Calculated properties

## Pt3Ag [Pm-3m, no. 221], constrained to the Pt3Zn lattice
DFT-r2SCAN results
bulk elastic modulus: 298 GPa

## InGa2YN4 [P-42m, no. 111]
DFT-PBE results
bulk elastic modulus: 133 GPa

## Ag2PdSn [Pm]
SevenNet-l3i5 (machine-learned potential) results
bulk elastic modulus: 95 GPa

## HAlO2 [Pmn21, no. 31]
PET-OMAD-S (machine-learned potential) results
bulk elastic modulus: 173 GPa
expt.: bulk modulus 162.9 GPa (single crystal, Brillouin scattering)

## Ti3SiC4 [P-43m, no. 215]
GFN1-xTB (tight binding) results
bulk elastic modulus: 173 GPa

## Nb [Im-3m]
optB86b-vdW results
bulk elastic modulus: 180 GPa
expt.: bulk modulus 170 GPa

## SnGe [Pmma]
DFT-PBE results
bulk elastic modulus: 45 GPa

## AlGa2P3 [P3m1]
DFT-r2SCAN results
bulk elastic modulus: 89 GPa

## LiSrN [P42/mmc, no. 131]
PET-MAD-S 1.6 (machine-learned potential) results
bulk elastic modulus: 55 GPa

## Fe2CoPt [Immm, no. 71]
PET-OMat-S (machine-learned potential) results
bulk elastic modulus: 177 GPa

## layered hexagonal aluminium nitride
PET-OMat-S (machine-learned potential) results
bulk elastic modulus: 200 GPa
expt.: AlN (P63mc): bulk modulus 201 GPa (ceramic, hot pressed, 1% porosity)

## strontium manganese trioxide [Pm-3m, no. 221]
DFT-PBE results
remark: not the ground state
bulk elastic modulus: 163 GPa
expt.: SrMnO3 (4-layer polytype, P63/mmc): bulk modulus 136 GPa (powder, compression in nitrogen medium to 40 GPa)